Calculated properties

simple cubic tin, spin polarisation off; r2SCAN+rVV10; atomic volume 28.1 Å3/atom; vs measured: Sn (I41/amd): volume 27.05 Å³/atom (diffraction)
RbMnF4·H2O (C2/c); r2SCAN+U; atomic volume 12.7 Å3/atom; vs measured: volume 12.56 Å³/atom (diffraction)
DyWB4 (Pbam); r2SCAN; atomic volume 10.6 Å3/atom
InSb (indium antimonide); r2SCAN; atomic volume 35.2 Å3/atom; vs measured: volume 34.12 Å³/atom (diffraction)
Hf6NiAl2 (Ama2); r2SCAN; atomic volume 19.5 Å3/atom
FeCoB2 (Pmc21); r2SCAN; atomic volume 7.8 Å3/atom
low-pressure magnesium boron nitride; r2SCAN; atomic volume 12.5 Å3/atom; vs measured: volume 12.46 Å³/atom (diffraction)
LaVO3 (Pnma); r2SCAN+U; atomic volume 12.1 Å3/atom; vs measured: volume 12.11 Å³/atom (diffraction)
KZn2(HPO4)(PO4) (P-1); r2SCAN; atomic volume 14.3 Å3/atom
MgNi2O3 (Immm); r2SCAN; atomic volume 9.1 Å3/atom
TiCu2P (I4_1/amd); r2SCAN; atomic volume 12.7 Å3/atom
Si3Te2S (P-3m1); r2SCAN+rVV10; atomic volume 21.6 Å3/atom
Ba3FeSbO7 (Cmcm); r2SCAN+U; atomic volume 14.8 Å3/atom
Al2As2Te5 (P-3m1); vdW-DF-cx; atomic volume 26.3 Å3/atom
CaAl2O4 (monocalcium aluminate) (P2_1/m); r2SCAN+rVV10; atomic volume 10.3 Å3/atom; vs measured: CaAl2O4 (P21/c): volume 12.76 Å³/atom (diffraction)
DyMn6GaGe5 (P-6m2); r2SCAN; atomic volume 15.3 Å3/atom